Computed values

Q: What does PBEsol give for In3NPAs [P3m1]?
A: The elastic constant C33 is 140.1 GPa, the elastic constant C44 is 24.88 GPa, the Hill-averaged Poisson ratio is 0.330, the calculated Vickers hardness (empirical relation) is 4.151 GPa, the aggregate compressional wave velocity VP is 4.378 km/s and the polycrystalline shear wave velocity is 2.205 km/s.

Task: estimate the optB88-vdW result for beta-cristobalite SiO2 [I-42d, no. 122] (under uniaxial strain of -2% in the [110] direction).
Answer: mean atomic volume 13.3 Å^3/atom
When unstrained SiO2 (P3121) is measured, the volume is 12.58 Å³/atom (diffraction).

Q: What does PBEsol give for Cu3Rh4Ge2 [P-3m1, no. 164] (remark: without LO-TO splitting)?
A: The maximum zone-center phonon frequency (no LO-TO splitting) is 254 1/cm.

Task: estimate the r²SCAN result for LaCu2Al [R-3m, no. 166].
Answer: ρ 6.129 g cm⁻³, mean nearest-neighbor separation 2.616 Å, cell length a 4.270 Å, c lattice constant 15.08 Å and average distance from the La site to its 14 nearest neighbors 3.311 Å